Ca3Ni7B2 (R-3m): calculated and measured properties

Lattice constant c
- calculated, PBE: 21.27 Å
- measured: 21.433 Å (diffraction)

Lattice constant a
- calculated, PBE: 5.129 Å
- measured: 5.157 Å (diffraction)

Volume
- calculated, PBE: 13.59 Å³/atom
- calculated, r2SCAN: 13.2 Å³/atom
- measured: 13.71 Å³/atom (diffraction)